Crystal & Space group & Case & Functional & Result & expt. \\
\hline
AgGa & Pm-3m & - & PBEsol & cell volume per atom 16.9 Å3/atom & volume = 15.94 Å³/atom (diffraction) \\
Al4P3As & Amm2, no. 38 & (001) plane strained biaxially by -1% & HSE06@PBE & theoretical min. direct gap 2.174 eV & - \\